Task: estimate the r2SCAN result for tetragonal BSi₂As (space group I-42d).
Answer: lattice constant a 5.084 Å, lattice constant c 10.04 Å, density 3.631 g/cm³, mean distance to the nearest neighbour 2.117 Å and shortest distance between two atoms 2.026 Å

Q: What does r2SCAN give for rhombohedral Sc₆AlN₇ (space group R-3)?
A: The lattice constant a is 8.314 Å and the lattice constant c is 7.700 Å.

Task: estimate the r2SCAN result for orthorhombic HfTa₂WSi₂ (space group Fmm2).
Answer: lattice constant a 5.057 Å, lattice constant b 8.755 Å, lattice constant c 8.735 Å, density 13.40 g/cm³, mean distance to the nearest neighbour 2.599 Å and mean distance from Ta to its 15 nearest neighbours 3.023 Å

Q: What does PBEsol give for Co (space group Fm-3m)?
A: The lattice constant a is 3.463 Å, the density is 9.425 g/cm³, the mean distance to the nearest neighbour is 2.449 Å and the shortest distance between two atoms is 2.449 Å.
In the lab, it shows a = 3.54 Å (fcc, 300 K) and a density of 8.7 g/cm³ (β, fcc (A1), 291 K).

Task: estimate the r2SCAN result for silicon-site rhodium in CsCl-type RuSi (1 in every 16 substituted).
Answer: lattice constant a 2.921 Å, mean distance from the doped site to its 8 nearest neighbours 2.584 Å and change in volume per atom 0.770 %

Task: estimate the r2SCAN result for barium-site cesium (site 2 of 3) in hexagonal Ba₄Ta₂O₉ (space group P6₃/m) (1 in every 8 substituted).
Answer: lattice constant a 6.102 Å, lattice constant c 17.46 Å, mean distance from the doped site to its 6 nearest neighbours 3.006 Å and change in volume per atom 5.876 %

Q: What does HSE06 give for silicon-site aluminum in monoclinic ZnTiSiO₅ (space group Cc) (1 in every 4 substituted)?
A: The lattice constant a is 7.116 Å, the lattice constant b is 8.156 Å, the lattice constant c is 7.364 Å, the mean distance from the doped site to its 4 nearest neighbours is 1.745 Å and the change in volume per atom is 2.103 %.

Task: estimate the PBEsol result for monoclinic Ca₄IrZn (space group C2/c).
Answer: lattice constant a 9.100 Å, lattice constant b 13.45 Å, lattice constant c 6.218 Å, density 4.137 g/cm³, mean distance to the nearest neighbour 2.950 Å and β of the conventional cell 118.2 °

Q: What does r2SCAN give for gold-site silver (site 4 of 4) in tetragonal Au₉CuIn₂ (space group P4/mmm) (1 in every 18 substituted)?
A: The lattice constant a is 4.127 Å, the lattice constant c is 12.42 Å, the mean distance from the doped site to its 12 nearest neighbours is 2.903 Å and the change in volume per atom is -0.017 %.

Q: What does r2SCAN give for Lu5Ir2 (space group C2/c)?
A: The lattice constant a is 15.12 Å, the lattice constant b is 6.378 Å, the lattice constant c is 7.059 Å, the density is 12.38 g/cm³, the mean distance to the nearest neighbour is 2.743 Å and the β of the conventional cell is 96.97 °.
Experiment gives it a = 15.062, b = 6.279, c = 7.073 Å (on the paper's own axes).

Q: What does r2SCAN give for tetragonal Cd₃SnS₄ (space group P4/mmm)?
A: The lattice constant a is 3.931 Å and the lattice constant c is 11.02 Å.

Q: What does r²SCAN+rVV10 give for trigonal GeBi₄Te₇ (space group P-3m1)?
A: The lattice constant a is 4.357 Å and the lattice constant c is 24.44 Å.
Measurements on it find a = 4.351 Å (trigonal).